DFT results

Task: estimate the PBEsol result for trigonal Mo₂W (space group P3̄m1) (ε_[0001] = +2.4%, uniaxial).
Answer: density of states within about 0.2 eV of the Fermi energy 0.553 states/eV per atom, mean carrier speed at the Fermi energy 7.639 10⁵ m/s, total energy per atom referenced to zero strain 7.861 meV atom⁻¹ and uniaxial stress (+ tensile, − compressive) 6.937 GPa

Task: estimate the MACE-MPA-0 (machine-learned potential) result for triclinic Ga₂Li₂SiGe₃O₁₂ (space group P1) (remark: without LO-TO splitting).
Answer: maximum zone-center phonon frequency (no LO-TO splitting) 961 1/cm

Task: estimate the PET-OMat-S (machine-learned potential) result for HfTiN (space group Pm).
Answer: arithmetic mean of the Voigt and Reuss shear moduli 117.5 GPa, isotropic Young's modulus in the Voigt–Reuss–Hill (VRH) scheme 292.7 GPa, Voigt-Reuss-Hill Poisson ratio ν_VRH 0.246, aggregate compressional wave velocity VP 6.053 km s⁻¹, transverse sound velocity vt of the polycrystalline aggregate 3.514 km s⁻¹ and Debye temperature from elastic constants 481.8 K

Q: What does PBE give for PbTiO3 (space group Amm2) (on the lattice of PbZrO3)?
A: The calculated energy band gap is 2.48 eV.

Q: What does revTPSS give for tetragonal ZrHfGe₂O₈ (space group I4̄)?
A: The calculated smallest valence-to-conduction band gap at the same k-point is 4.117 eV.

Q: What does r²SCAN give for tetragonal potassium hexachlorostannate?
A: The D_calc is 2.711 g/cm3, the average nearest-neighbour interatomic distance is 2.631 Å, the lattice parameter a is 6.972 Å, the c is 10.32 Å and the shortest Sn–X distance (X any atom) is 2.442 Å.
Experiment gives K2SnCl6 (P4/mnc) a = 7.058, c = 9.978 Å (diffraction). Experiment gives K2SnCl6 (cubic, Fm-3m) a density of 2.71 g/cm³.

Q: What does PET-OMAD-S (machine-learned potential) give for monoclinic SnSi₅Ge₆ (space group C2)?
A: The lowest zone-center optical phonon frequency (negative if imaginary) is 62.17 1/cm.

Task: estimate the LDA result for trigonal Si₆C₅Ge (space group P3m1).
Answer: density of states within about 0.4 eV of the Fermi energy 0.166 states/eV per atom

Task: estimate the PBE result for monoclinic InCu₂LaO₄ (space group C2/m).
Answer: lowest zone-center optical phonon frequency (negative if imaginary) 70.43 1/cm

Task: estimate the PBEsol result for InGaNAs (space group P3m1).
Answer: D_calc 6.019 g/cm3, average nearest-neighbour interatomic distance 2.132 Å, lattice parameter a 3.752 Å, c 6.188 Å and average N-site bond length (4 nearest neighbors) 2.174 Å

Q: What does PBEsol give for tetragonal TiHfSrBaO₆ (space group P4/nmm) (lattice parameters set to BaSrHfZrO₆ values)?
A: The calculated energy band gap is 1.61 eV.

Q: What does MACE-MPA-0 (machine-learned potential) give for rhombohedral TiZrMn₂O₆ (space group R3)?
A: The C44 is 41.74 GPa, the Voigt-Reuss-Hill Poisson ratio ν_VRH is 0.353, the aggregate compressional wave velocity VP is 6.774 km s⁻¹, the transverse sound velocity vt of the polycrystalline aggregate is 3.232 km s⁻¹ and the Debye temperature from elastic constants is 469.8 K.